compound; space group; functional; remark; result; experiment
MnFeCoNi5; #47; r2SCAN; -; "maximum atomic magnetic moment μ_max 3.46 μB; μ_0M_s 1.52 T; spin polarization ratio at the Fermi energy (absolute value) 34 %; energy by which FM order is favored over the best competing order 79 meV per magnetic atom"; -
LuYFe3Co; #160; r2SCAN; -; "maximum atomic magnetic moment μ_max 2.64 μB; μ_0M_s 0.84 T; spin polarization ratio at the Fermi energy (absolute value) 5 %; energy by which FM order is favored over the best competing order 156 meV per magnetic atom"; -
Fe3Pt; #223; PBE; -; "maximum atomic magnetic moment μ_max 2.77 μB; μ_0M_s 1.92 T; spin polarization ratio at the Fermi energy (absolute value) 68 %; energy by which FM order is favored over the best competing order 145 meV per magnetic atom"; "Fe3Pt (Cu3Au type, Pm-3m): saturation moment per atom = 2.24 μB (0 K, ordered state); Fe3Pt (Pm-3m): ordered moment = 2.7 μB (for Fe)"
BeMnF4; Cmcm; PBE; -; "maximum atomic magnetic moment μ_max 4.11 μB; μ_0M_s 0.00 T; energy by which FM order is favored over the best competing order -6 meV per magnetic atom"; -
NiO(OH); Pmn21; r2SCAN+rVV10; -; "maximum atomic magnetic moment μ_max 0.95 μB; μ_0M_s 0.41 T; spin polarization ratio at the Fermi energy (absolute value) 100 %; energy by which FM order is favored over the best competing order 46 meV per magnetic atom"; -
Na2Mn5F12; P1; r2SCAN; -; "maximum atomic magnetic moment μ_max 4.21 μB; μ_0M_s 0.00 T; energy by which FM order is favored over the best competing order -16.2 meV per magnetic atom"; -
LiCo4Be2B; I4/mmm; r2SCAN; -; "maximum atomic magnetic moment μ_max 1.22 μB; μ_0M_s 0.75 T; spin polarization ratio at the Fermi energy (absolute value) 45 %; energy by which FM order is favored over the best competing order 25 meV per magnetic atom"; -
Mn3Co6Ge2Si; #164; r2SCAN; -; "maximum atomic magnetic moment μ_max 3.18 μB; μ_0M_s 1.29 T; spin polarization ratio at the Fermi energy (absolute value) 92 %; energy by which FM order is favored over the best competing order 102 meV per magnetic atom"; -
TiFe6Ga6; #71; r2SCAN; -; "maximum atomic magnetic moment μ_max 2.50 μB; μ_0M_s 0.90 T; spin polarization ratio at the Fermi energy (absolute value) 38 %; energy by which FM order is favored over the best competing order 30 meV per magnetic atom"; -
MnFe3Co2; #164; r2SCAN; -; "maximum atomic magnetic moment μ_max 3.29 μB; μ_0M_s 2.47 T; spin polarization ratio at the Fermi energy (absolute value) 62 %; energy by which FM order is favored over the best competing order 136 meV per magnetic atom"; -
MnRhAs; P4/nmm; r2SCAN; -; "maximum atomic magnetic moment μ_max 3.80 μB; μ_0M_s 0.90 T; spin polarization ratio at the Fermi energy (absolute value) 1 %; energy by which FM order is favored over the best competing order 22 meV per magnetic atom"; MnRhAs (hexagonal Fe2P-type, P-62m): ordered moment = 3.55 μB (for Mn, 6 K, neutron diffraction)
Lu3Ru11B4; #191; r2SCAN; -; "maximum atomic magnetic moment μ_max 1.00 μB; μ_0M_s 0.00 T; spin polarization ratio at the Fermi energy (absolute value) 0.0 %; energy by which FM order is favored over the best competing order -9 meV per magnetic atom"; -
BaFeCuH6; F-43m; r2SCAN; -; "maximum atomic magnetic moment μ_max 2.33 μB; μ_0M_s 0.00 T; spin polarization ratio at the Fermi energy (absolute value) 0.0 %; energy by which FM order is favored over the best competing order -359 meV per magnetic atom"; -
MnAl2Cl8; C2/m; r2SCAN+U; the magnetic order is undecided; "maximum atomic magnetic moment μ_max 4.51 μB; μ_0M_s 0.19 T; energy by which FM order is favored over the best competing order 0.0 meV per magnetic atom"; -
YNiPt4; #160; r2SCAN; -; "maximum atomic magnetic moment μ_max 0.89 μB; μ_0M_s 0.00 T; spin polarization ratio at the Fermi energy (absolute value) 0.0 %; energy by which FM order is favored over the best competing order -67 meV per magnetic atom"; -
CoVO2(OH)2; P21; r2SCAN+rVV10; -; "maximum atomic magnetic moment μ_max 2.54 μB; μ_0M_s 0.00 T; energy by which FM order is favored over the best competing order -26.1 meV per magnetic atom"; -